DFT results

| crystal | space group | case | functional | remark | result | measured |
|---|---|---|---|---|---|---|
| BiLiCl4 | C2/m | - | PBE+D3(BJ) | doubtful | harmonic mean of the directional hole effective masses 1.596 m₀ | - |
| SnO | - | ultrathin sheet | r2SCAN+D3(BJ) | - | conduction band minimum below the vacuum level 2.30 eV | - |
| gamma-InSe | R3m | -2% uniaxial strain along [0001] | SevenNet-0+D3(BJ) (machine-learned potential) | without LO-TO splitting | maximum zone-center phonon frequency (no LO-TO splitting) 236 cm⁻¹ | unstrained InSe (gamma (layered), R3m): highest zone-centre phonon = 227 cm⁻¹ (Raman) |
| CeP | Fm-3m | - | DFT-PBEsol | - | volume 23.3 Å³ per atom | volume = 25.63 Å³/atom (diffraction) |
| Mg3SeTe2 | Imm2 | +0.75% biaxial strain in the (010) plane | DFT (r2SCAN) | without LO-TO splitting | maximum zone-center phonon frequency (no LO-TO splitting) 282 cm⁻¹ | - |
| ordered Cd0.5Zn0.5O | P-4m2 | +0.5% biaxial strain in the (100) plane | DFT (r2SCAN) | - | volume 13.9 Å³ per atom | - |
| MgPbSeTe | R3m | - | DFT-PBEsol | - | average electron effective mass 0.22 m₀ | - |
| PtS2 | - | ultrathin sheet, +2.4% biaxial strain in its plane | GFN1-xTB (tight binding) | - | strain energy Es 10.16 meV/atom; average in-plane stress (tensile positive) 1.760 N/m | - |
| InNO4 | P3221 | - | DFT-PBE | - | unit-cell parameter a 4.435 Å; unit-cell parameter c 11.03 Å; mass density 5.112 g cm⁻³; mean nearest-neighbor separation 1.521 Å; shortest N–X distance (X in the first shell) 1.376 Å; d_max from N to its first coordination shell 1.397 Å | - |
| ordered Mg0.5Zn0.5O | R-3m | +2% uniaxial strain along [1-100], other dimensions held | DFT-PBE | - | lowest Γ-point phonon frequency excluding acoustic modes (imaginary reported as negative) 159.9 cm⁻¹ | - |
| hexagonal NiS | - | - | AM05 | - | volume 12.7 Å³ per atom | volume = 13.71 Å³/atom (300 K, diffraction) |
| ordered CoGe0.25Si0.75 | R3 | -1% biaxial strain in the (10-10) plane | PET-MAD-S 1.6 (machine-learned potential) | - | volume 10.7 Å³ per atom | - |